HfPt₄Se₉Te (space group P3m1), +2.4% biaxial strain in the (0001) plane by HSE06+D3(BJ) -> volume 21 A^3/atom
Nb₈NiRu₃ (space group C2/m) by HSE -> formation enthalpy -0.2 eV/atom
InPdPtSc (space group F-43m) by GGA-PBEsol -> lowest optical phonon frequency at Γ (imaginary shown as negative) 84.42 cm⁻¹
Cd₂HgMgS₄ (space group I-42m) by rev-vdW-DF2 (remark: doubtful: it includes the strain energy of another functional's geometry) -> formation enthalpy -0.8 eV/atom
GaNi₄Ti (space group Cmmm), on the lattice of ScNi4Ga by HSEsol -> theoretical Eg 0.0 eV
BiSSbSe₂ (space group P3m1) by rVV10 -> second-order elastic constant C44 8.60 GPa, Hill-averaged Poisson ratio 0.311
CsK₂P₂RbZn (space group R3m) by PBEsol+U -> theoretical minimum direct band gap 0.983 eV
SrCaAuP (space group F-43m) by N12 -> theoretical minimum direct band gap 0.658 eV
PSi (space group R3m) by rev-vdW-DF2 -> volume 20 A^3/atom [measured: PSi (Cmc21): volume 20.64 Å³/atom (293 K, diffraction)]
AcCuOTe (space group P4/nmm), -1% biaxial strain in the (001) plane by r²SCAN -> εzz (z normal to the (001) plane) 1.283 %
BaMg2Zn2 (space group I4/mmm) by r²SCAN -> intrinsic resistivity at 300 K 23 μΩ·cm
delafossite CoO₂Pt, +2.4% biaxial strain in the (0001) plane, other dimensions held by r²SCAN -> ⟨dNN⟩ 1.944 angstrom, minimum distance from Co to its nearest neighbors 1.922 angstrom, d_max from Co to its first coordination shell 1.922 angstrom
Mg₃S₇SeZn₅ (space group P3m1) by HSE -> theoretical minimum direct band gap 2.883 eV
AsTi₆ (space group P-31m) by MS0 -> volume 19 A^3/atom
CsGaInO₄Rb (space group I-4) by r²SCAN -> volume 19 A^3/atom
K2MgSiS4 (space group I-42m) by TM -> effective mass of electrons 0.58 m_e
Ga₂In₂NSb₃ (space group P3m1), +1.2% shear strain between [11-20] and [0001] by r²SCAN -> average DOS within approximately ±0.2 eV of the Fermi level 0.143 states/eV per atom, E_strained − E_unstrained 0.279 meV per atom, shearing stress (τ) 0.281 GPa
Cd₂Hg₂SSe₃ (space group P3m1) by HSE -> volume 28 A^3/atom
Al₅Co₄InNi₂ (space group I4/mmm) by HISS -> average DOS within approximately ±0.4 eV of the Fermi level 0.211 states/eV per atom, mixing enthalpy with respect to P4/mmm Co₂NiAl₃ and P4/mmm Co₂NiIn₃ 123.8 meV per atom
Cd₂HfO₄ (space group C2/m), +1.5% biaxial strain in the (001) plane by r²SCAN+rVV10 -> theoretical minimum direct band gap 2.305 eV
AlBaCuPd (space group R3m) by r²SCAN -> basal-plane ρλ 11.69 10⁻¹⁶ Ω m², c-axis resistivity–mean free path product 42.33 10⁻¹⁶ Ω m²
ordered Ge₀.₅Si₄.₅C (space group Pmm2) by r²SCAN -> volume 17 A^3/atom
N₄Ta₂TiZr (space group Pmm2) by vdW-DF3-opt2 -> average DOS within approximately ±0.2 eV of the Fermi level 0.365 states/eV per atom
Br₂CsI (space group P6₃/mmc) by r²SCAN (remark: doubtful) -> hole effective mass (harmonic mean over directions) 2.041 m_e
Ca₂GaO₆Pt (space group R-3) by MACE-MPA-0 (machine-learned potential) -> volume 12 A^3/atom
CoNi3Fe2 (space group P2/m) by optB88-vdW -> average DOS within approximately ±0.2 eV of the Fermi level 0.780 states/eV per atom, spin polarization around the Fermi energy -53.12 %, maximum local spin moment 2.534 μB
CoFeNi₄ (space group Pmm2) by BEEF-vdW -> average DOS within approximately ±0.4 eV of the Fermi level 1.122 states/eV per atom, spin polarization around the Fermi energy -66.93 %, maximum local spin moment 2.737 μB
rock-salt SSc by HSE (remark: without LO-TO splitting) -> maximum zone-center phonon frequency (no LO-TO splitting) 328 cm⁻¹
GaNi₂Pt (space group P4/mmm) by r²SCAN -> volume 12 A^3/atom
HgN₂ (space group C2/m) by r²SCAN -> formation enthalpy 0.1 eV/atom
CuGaPdTi (space group F-43m) by HSE12s -> second-order elastic constant C44 93.96 GPa, Hill-averaged Poisson ratio 0.382
Ta2Nb3W (space group Cmmm) by HSE -> average DOS within approximately ±0.4 eV of the Fermi level 1.005 states/eV per atom, frequency of the highest optical mode at Γ in the computed cell 217.7 cm⁻¹, mixing enthalpy with respect to Cmmm Nb₅W and Cmmm Ta₅W 4.669 meV per atom